Computed values

formula, space group, method, cell volume per atom [Å³/atom], expt.
HgWO4, I41/a, N12, 13.0, "HgWO4 (C2/c): volume = 13.47 Å³/atom (295 K, diffraction)"